Hf₂Au (space group I4/mmm, No. 139)
functional: DFT (r2SCAN)
atomic volume: 20.3 Å^3/atom
measured: volume 20.19 Å³/atom (diffraction)

Y₂ScPt₇P₃ (space group I-4m2, No. 119)
functional: DFT (r2SCAN)
atomic volume: 17.0 Å^3/atom

Au₃Sb₂ (space group Ibam, No. 72)
functional: DFT (r2SCAN)
atomic volume: 22.6 Å^3/atom

Fe₄Te₃S (space group P4mm, No. 99)
functional: r²SCAN+rVV10
atomic volume: 23.3 Å^3/atom